Simulation summary

Formula & Space group & System & Method & Result & measured \\
\hline
Co2AlP & P4/mmm & - & r2SCAN meta-GGA & bulk modulus 152 GPa & - \\
LBO (LiB$_3$O$_5$) & Pna2$_1$ & interstitial H & r²SCAN, against HSE06's band edges & defect's donor level, below the conduction-band bottom 4.11 eV; defect's acceptor level, above the valence-band top 4.24 eV; defect's deepest level, from the nearer band edge 4.11 eV; formation energy of interstitial H⁺ at the valence-band top, from H2 gas -2.05 eV & - \\
petedunnite (CaZnSi$_2$O$_6$) & - & - & r2SCAN meta-GGA & bulk modulus 118 GPa & bulk modulus = 109.6 GPa (single crystal, high-pressure single-crystal X-ray diffraction) \\
Rh4Pd2Be5 & Cmmm & - & r2SCAN meta-GGA & energy of formation -0.50 eV/atom & - \\
CuBeP & P4/nmm & - & r2SCAN meta-GGA & energy of formation -0.22 eV/atom & - \\
Ba$_2$SrO$_2$(O$_2$) & P4/nmm & - & r2SCAN meta-GGA & volume 18.2 Å³/atom & - \\
FeCoAlB & F$\bar{4}$3m & - & r2SCAN meta-GGA & shear modulus 99 GPa; Young's modulus 262 GPa & - \\
Mn$_7$O$_8$ & Fm$\bar{3}$m & - & HSE06 hybrid DFT & calculated least direct gap 2.51 eV; density 5.05 g/cm³; energy above competing phases 70 meV/atom & - \\